{"compound": "InSiTe₃", "space_group": "P-31m", "system": "+1.5% [11-20]/[1-100] shear strain", "method": "HSE06+D3(BJ)", "theoretical lowest direct bandgap [eV]": 1.250, "median energy of optical transitions [eV]": 4.017}
{"compound": "C₆H₇NO₃", "space_group": "P2₁/m", "system": "at 1.5 GPa", "method": "rVV10", "theoretical lowest direct bandgap [eV]": 3.078}
{"compound": "AlAgSiTe₄", "space_group": "I-4", "system": "uniaxially strained by +0.8% along [001]", "method": "B1WC", "theoretical lowest direct bandgap [eV]": 2.497, "energy relative to the unstrained structure [meV atom⁻¹]": 0.185, "uniaxial tensile stress (negative in compression) [GPa]": 0.278}
{"compound": "InHg₂AgS₄", "space_group": "Cm", "method": "HSE06 hybrid DFT", "theoretical lowest direct bandgap [eV]": 0.700, "median energy of optical transitions [eV]": 5.234}
{"compound": "Mg3CdF8", "space_group": "Cmmm", "method": "DFT-LDA", "theoretical lowest direct bandgap [eV]": 5.079}
{"compound": "SnBa₂Se₂S₂", "space_group": "P2₁/m", "method": "r2SCAN meta-GGA", "theoretical lowest direct bandgap [eV]": 2.204}
{"compound": "C₁₈H₁₀Cl₂O₂S₂", "space_group": "P-1", "system": "at 3 GPa", "method": "HSE06+D3(BJ)", "theoretical lowest direct bandgap [eV]": 1.848, "experiment": "C18H10Cl2O2S2 (P-1) at ambient pressure: optical gap = 2.08 eV (295 K, optical spectroscopy)"}
{"compound": "27H-silicon carbide", "system": "under uniaxial strain of +1% in the [11-20] direction, other dimensions fixed", "method": "HSE06 hybrid DFT", "theoretical lowest direct bandgap [eV]": 4.055, "energy relative to the unstrained structure [meV atom⁻¹]": 1.661, "uniaxial tensile stress (negative in compression) [GPa]": 5.128, "experiment": "unstrained SiC (3C, F-43m): smallest direct gap = 6.0 eV (298 K)"}
{"compound": "PbCd₅S₃Se₃", "space_group": "P3m1", "system": "using the Cd₅HgS₃Se₃ cell parameters", "method": "HSE06@PBE", "theoretical lowest direct bandgap [eV]": 1.968}
{"compound": "lithium azide", "space_group": "R-3m", "system": "+2.25% [0001]/[1-100] shear strain", "method": "HSEsol", "theoretical lowest direct bandgap [eV]": 5.345}
{"compound": "ZnCa₂SO₆", "space_group": "R-3", "method": "DFT-LDA", "theoretical lowest direct bandgap [eV]": 2.216}
{"compound": "BiAgCa₂Te₄", "space_group": "P2/m", "method": "sX-LDA", "theoretical lowest direct bandgap [eV]": 0.920}
{"compound": "thoreaulite (SnTa₂O₆)", "system": "at 20 GPa", "method": "HSE06 hybrid DFT", "theoretical lowest direct bandgap [eV]": 2.295, "hole effective mass (harmonic mean over directions) [m0]": 0.614}
{"compound": "C₄H₁₅B₁₁Br₆Si", "space_group": "P-1", "method": "GLLB-SC", "theoretical lowest direct bandgap [eV]": 6.085}
{"compound": "ZnCd₄S₅", "space_group": "R3m", "system": "(0001) plane strained biaxially by +0.8%", "method": "HSE06 hybrid DFT", "theoretical lowest direct bandgap [eV]": 2.221}
{"compound": "BiInCs₂I₆", "space_group": "Fm-3m", "system": "(111) plane strained biaxially by +3%", "method": "r2SCAN meta-GGA", "theoretical lowest direct bandgap [eV]": 0.714}
{"compound": "CuLaCa₂Se₄", "space_group": "Cmmm", "method": "HSE12s", "theoretical lowest direct bandgap [eV]": 2.664}
{"compound": "Ga₅P₃As₂", "space_group": "C2", "system": "(010) plane strained biaxially by -1%", "method": "HSE06@PBE", "theoretical lowest direct bandgap [eV]": 2.158, "experiment": "GaP0.6As0.4 (alloy, F-43m): smallest direct gap = 2.16 eV (polycrystal, 1e+17 carriers per cm³, 300 K, electroreflectance)"}
{"compound": "Mg₂HgTe₃", "space_group": "Imm2", "method": "HSE06 hybrid DFT", "theoretical lowest direct bandgap [eV]": 2.064}
{"compound": "carbon diselenide", "space_group": "Pbcn", "method": "r2SCAN+rVV10", "theoretical lowest direct bandgap [eV]": 2.352}
{"compound": "InRb₂Br₄Cl", "space_group": "I4mm", "method": "HSE06 hybrid DFT", "theoretical lowest direct bandgap [eV]": 3.912}
{"compound": "GaNa₄Cl₅", "space_group": "C2/m", "method": "HSE06 hybrid DFT", "theoretical lowest direct bandgap [eV]": 4.902}
{"compound": "LaCuOTe", "space_group": "P4/nmm", "method": "HSE06 hybrid DFT", "theoretical lowest direct bandgap [eV]": 2.244, "hole effective mass (harmonic mean over directions) [m0]": 0.439, "experiment": "band gap = 2.3 eV (ZrCuSiAs type)"}
{"compound": "TaCd₂N₃", "space_group": "C2/m", "method": "HSE06 hybrid DFT", "theoretical lowest direct bandgap [eV]": 2.211}